compound & symmetry & case & method & remark & result & measured \\
\hline
Se & P3121 & - & PBE+D3(BJ) & - & cell volume per atom 24.4 A^3/atom & volume 27.26 Å³/atom (diffraction) \\
SnSi4Ge5 & Cm & - & GFN1-xTB (tight binding) & without LO-TO splitting & top zone-centre optical mode 345 cm-1 & - \\
4H-SiC & P63mc & started as P63mc & HSE06@PBE & - & computed minimum vertical band gap 4.416 eV & SiC (3C, F-43m): smallest direct gap 6.0 eV (298 K) \\
ZrAl2SrO6 & No. 44 & ε_biax = -0.8% in the (001) plane & GGA-PBE & - & strain energy 1.487 meV per atom; ⟨σ∥⟩ (tension positive) -2.502 GPa & - \\
GeSc2Se4 & - & sheet & vdW-DF-C09 & doubtful & E_vac − E_CBM 4.97 eV & - \\
ordered Hf0.5Ti0.5O2 & No. 8 & +1% uniaxial strain parallel to [010] & GGA-PBE & - & unit cell dimension a 12.84 Å; lattice parameter b 3.934 Å; unit-cell edge length c 6.800 Å; D_calc 5.878 g/cc; mean nearest-neighbour distance 1.917 Å; shortest O–neighbor distance in the first coordination shell 1.739 Å & unstrained Hf0.5Ti0.5O2 (Pbcn): density 7.21 g/cm³ \\
ordered WS1.5Se0.5 & No. 156 & - & rev-vdW-DF2 & - & cell volume per atom 18.6 A^3/atom & - \\
Sn3Ti5 & No. 193 & - & DFT-LDA & - & computed band-gap energy 0.00 eV & - \\
RuAl3Cu2 & P4mm & at 1.5 GPa & GGA-PBEsol & - & D(E) averaged from about 0.2 eV below to about 0.2 eV above EF 0.566 states/eV per atom & - \\
ordered Hf1.5Ti1.5C2 & No. 156 & pressure: 16 GPa & r²SCAN & - & D(E) averaged from about 0.2 eV below to about 0.2 eV above EF 0.349 states/eV per atom & - \\
PbGeCS & No. 156 & ε_biax = -0.5% in the (0001) plane & PBE+D3(BJ) & - & unit cell dimension a 3.379 Å; unit-cell edge length c 8.045 Å; D_calc 6.762 g/cc; mean nearest-neighbour distance 2.291 Å; shortest Pb–neighbor distance in the first coordination shell 2.640 Å; maximum first-shell bond length around lead 2.640 Å & - \\
Al2PtCo & No. 123 & pressure: 6 GPa & GGA-PBEsol & - & D(E) averaged from about 0.2 eV below to about 0.2 eV above EF 0.395 states/eV per atom; average electron speed at the Fermi level 5.578 10⁵ m/s; spin polarisation in the vicinity of the Fermi level 10.53 %; max. atomic spin moment ms 0.700 Bohr magnetons & - \\
PtRhW6 & No. 123 & - & GGA-PBEsol & - & cell volume per atom 15.3 A^3/atom & - \\
alpha-GeTe & - & +1.5% strain along [11-20], no Poisson relaxation & PET-MAD-S 1.6 (machine-learned potential) & - & strain energy 1.671 meV per atom; tension-positive uniaxial stress 1.217 GPa & - \\
SnAl4O8 & No. 12 & ε_biax = -0.75% in the (001) plane & r²SCAN & - & computed band-gap energy 4.36 eV & - \\
Ti3PtPd2Ge3 & Amm2 & - & r²SCAN & - & D(E) averaged from about 0.2 eV below to about 0.2 eV above EF 0.472 states/eV per atom & - \\
Ga3B2N5 & I-4m2 & - & r²SCAN & - & hole effective mass mh* harmonically averaged over directions 0.514 m0 & - \\
In2Mn6CN & No. 123 & ε_biax = -1.5% in the (001) plane & GGA-PBE & - & D(E) averaged from about 0.2 eV below to about 0.2 eV above EF 0.777 states/eV per atom; spin polarisation in the vicinity of the Fermi level -24.98 %; max. atomic spin moment ms 1.479 Bohr magnetons & - \\
ordered Hf0.5Ti0.5N & No. 12 & - & r2SCAN+rVV10 & - & computed band-gap energy 0.00 eV & - \\
B1 MgO & - & - & GGA-PBE & - & D_calc 3.476 g/cc; mean nearest-neighbour distance 2.127 Å; unit cell dimension a 4.254 Å; average distance from the Mg site to its 6 nearest neighbors 2.127 Å & density 3.6 g/cm³ (periclase, cubic), a = 4.213 Å (face-centred cubic) \\
In & I-43d & -3% biaxial strain in the (001) plane, other dimensions held & GGA-PBEsol & - & strain energy 15.76 meV per atom; ⟨σ∥⟩ (tension positive) -3.349 GPa & - \\
GaMnGe & No. 129 & ε_biax = -0.5% in the (100) plane & GGA-PBE & - & cell volume per atom 15.1 A^3/atom & - \\
Al5GaAs6 & P31m & - & PET-MAD-S 1.6 (machine-learned potential) & - & cell volume per atom 22.9 A^3/atom & - \\
VScSi2 & No. 26 & - & r²SCAN & - & D(E) averaged from about 0.2 eV below to about 0.2 eV above EF 0.308 states/eV per atom & - \\
SnAuAg2 & No. 59 & - & PET-OMat-S (machine-learned potential) & - & ΔHf -0.07 eV atom⁻¹ & - \\
β-SrBr2 & No. 225 & - & GGA-PBE & - & lowest zone-centre optic mode frequency (negative when imaginary) 95.10 cm-1; average ε∞ 3.274; static refractive index n(0) averaged over directions 1.810; extraordinary minus ordinary refractive index 0.000 & - \\
corundum-type In2S3 & - & ε_biax = +1.6% in the (0001) plane & MACE-MPA-0 (machine-learned potential) & - & cell volume per atom 23.0 A^3/atom & unstrained In2S3 (R-3c): volume 21.83 Å³/atom (diffraction) \\
NiNb2O6 & P-1 & on the lattice of NiV2O6 & HSE & - & magnetic moment 0.22 μ_B/atom & - \\
R8 Ge & - & - & DFT-LDA & - & D(E) averaged from about 0.2 eV below to about 0.2 eV above EF 0.152 states/eV per atom & - \\
MnTiP2 & P-3m1 & - & PET-OMat-S (machine-learned potential) & - & ΔHf -0.85 eV atom⁻¹ & - \\
Pb3F5I & Cmc21 & +3.6% shear strain between [010] and [100] & HSE06@PBE & - & computed band-gap energy 3.85 eV & - \\
ZnMnSb2O7 & No. 5 & -1.6% uniaxial strain parallel to [010] & GGA-PBE & - & max. atomic spin moment ms 4.417 Bohr magnetons; strain energy 0.516 meV per atom; tension-positive uniaxial stress -0.540 GPa & - \\